{"compound": "InGa2AlSb4", "space_group": "P1", "system": "P1 order with 80% unlike pairs", "method": "DFT-PBE", "ΔHf [eV per atom]": -0.14}
{"compound": "CrNaTeS₄", "space_group": "No. 10", "system": "-4.5% uniaxial strain along [010]", "method": "SCAN", "largest on-site spin moment [μ_B]": 2.846}
{"compound": "sodium niobium oxide", "space_group": "No. 6", "measured": "NaNbO3 (Pbcm): volume 11.88 Å³/atom (diffraction)", "method": "DFT-PBEsol", "cell volume per atom [Å^3/atom]": 12.4}
{"compound": "Sn6Te5Se", "space_group": "Amm2", "method": "SCAN", "remark": "doubtful: the gap is so narrow that the bands may be crossed or inverted", "theoretical energy gap [eV]": 0.11}
{"compound": "TiVCN", "space_group": "R3m", "method": "DFT-PBEsol", "theoretical energy gap [eV]": 0.00}
{"compound": "iron(II) telluride", "space_group": "No. 194", "method": "DFT-r2SCAN", "N(E) within ~0.2 eV of EF [states/eV per atom]": 0.877, "mean carrier speed at the Fermi energy [10⁵ m/s]": 3.276, "electron spin polarization in an energy window around EF [%]": -41.66}
{"compound": "VSeTe", "system": "sheet, -1% biaxial strain in its plane", "method": "DFT-PBEsol", "ionization energy [eV]": 5.22}
{"compound": "Au2Ag3Pd3", "space_group": "P4mm", "method": "EAM (force field)", "lowest zone-center optical phonon frequency (negative if imaginary) [cm^-1]": 70.10}
{"compound": "NbReS₂Te₂", "system": "two-dimensional (2D) nanosheet", "method": "DFT-PBE", "remark": "doubtful", "electron affinity [eV]": 3.45}
{"compound": "rock salt lithium hydride", "system": "-1.5% uniaxial strain along [110]", "measured": "unstrained LiH (Fm-3m): density 0.78 g/cm³ (288 to 293 K)", "method": "DFT-PBE", "density [g/cm3]": 0.837, "mean NN distance [Å]": 1.984, "min. H–1NN distance [Å]": 1.984, "longest center-to-vertex distance in the H coordination polyhedron [Å]": 2.003, "mean lateral strain ε_lat [%]": 0.093}
{"compound": "SnGeO3", "space_group": "C2/m", "method": "PET-OMat-S+D3(BJ) (machine-learned potential)", "cell volume per atom [Å^3/atom]": 13.5}
{"compound": "SnCuAg₂", "space_group": "No. 156", "system": "at 4 GPa", "method": "DFT-PBEsol", "cell volume per atom [Å^3/atom]": 16.9}
{"compound": "InGa3O6", "space_group": "Cm", "system": "-1% biaxial strain in the (010) plane", "method": "DFT-PBE", "cell length a [Å]": 12.67, "b [Å]": 3.194, "lattice constant c [Å]": 5.944, "density [g/cm3]": 5.950, "mean NN distance [Å]": 1.901, "min. Ga–1NN distance [Å]": 1.836}
{"compound": "GaInNAs", "space_group": "No. 156", "method": "PET-OMat-S (machine-learned potential)", "cell volume per atom [Å^3/atom]": 19.5}
{"compound": "ZrHfO4", "space_group": "P2/c", "method": "r²SCAN+D3(BJ)-ATM", "cell volume per atom [Å^3/atom]": 14.1}
{"compound": "GeHfO₄", "space_group": "No. 11", "system": "+1.5% uniaxial strain along [100]", "measured": "unstrained GeHfO4 (I41/a): volume 10.34 Å³/atom (diffraction)", "method": "SevenNet-l3i5 (machine-learned potential)", "cell volume per atom [Å^3/atom]": 18.1}